Simulation summary

Compound  Space group  System  Method  Remark  Result  experimental value
β-GaSe  P63/mmc  -  DFT-LDA  -  bulk elastic modulus 32 GPa  GaSe (P-6m2): bulk modulus 34 GPa (give or take 2, by compression)
Ti$_{3}$Hf$_{2}$C$_{2}$N$_{3}$  Imm2, orthorhombic  +2% (001) biaxial strain  r2SCAN meta-GGA  -  a-axis length 3.183 Å; cell parameter along the b axis 4.503 Å; unit-cell edge length c 15.40 Å; theoretical density 8.525 g/cm³; average nearest-neighbor distance 2.185 Å; distance from hafnium to the closest atom in its first coordination shell 2.228 Å  -
rock-salt VC  Fm-3m  -  GGA-PBEsol  -  bulk elastic modulus 329 GPa  -
ordered Si$_{0.5}$Ge$_{0.5}$  P3m1, trigonal  -  HSE06 hybrid DFT  -  calculated energy band gap 1.02 eV  Si0.5Ge0.5 (alloy, amorphous): optical gap 1.43 eV (film, hydrogenated a-Si,Ge:H, about 50 at.% Ge, magnetron sputtered, Tauc plot)
CaPd$_{5}$  P6/mmm, hexagonal  -  GGA-PBEsol  -  elastic stiffness constant C$_{33}$ 269.6 GPa; elastic stiffness constant C$_{44}$ 59.21 GPa; Poisson's ratio (Voigt–Reuss–Hill average) 0.307; longitudinal sound speed in the polycrystalline material 4.918 km/s; transverse sound velocity v$_{t}$ of the polycrystalline aggregate 2.595 km/s; Debye temperature derived from elastic moduli 332.7 K  -
AlGa3Sb4  P-43m  -2.4% uniaxial strain along [111]  GGA-PBE  -  average volume per atom 29.7 Å^3/atom  -
ordered GeS$_{0.5}$Se$_{0.5}$  P2$_{1}$/m, monoclinic  +2.4% (001) biaxial strain  rev-vdW-DF2  -  directional harmonic mean hole mass ⟨1/m$_{h}$*⟩⁻¹ 0.604 m_e; strain energy 6.724 meV/atom; average in-plane normal stress (+ tensile, − compressive) 1.986 GPa  -
LiCaSb  P4/nmm  +1% biaxial strain in the (001) plane  GGA-PBEsol  -  lowest optical-branch frequency at the BZ center (negative for an imaginary mode) 78.63 cm^-1  -
wurtzite AlN  -  uniaxial strain ε = +2% along [0001]  GLLB-SC  -  electron band mass 0.31 m_e  -
Co$_{3}$Cu$_{2}$  Immm, orthorhombic  uniaxial strain ε = +1.6% along [100]  MACE-MPA-0 (machine-learned potential)  -  average volume per atom 11.4 Å^3/atom  -
FeAlO3  R32  -  rigid-ion Morse (force field)  not the ground state  elastic stiffness constant C$_{44}$ 121.3 GPa  -
zinc-blende InP  -  +1% (001) biaxial strain  GFN1-xTB (tight binding)  -  average volume per atom 26.9 Å^3/atom  unstrained InP (F-43m): volume 25.27 Å³/atom (diffraction)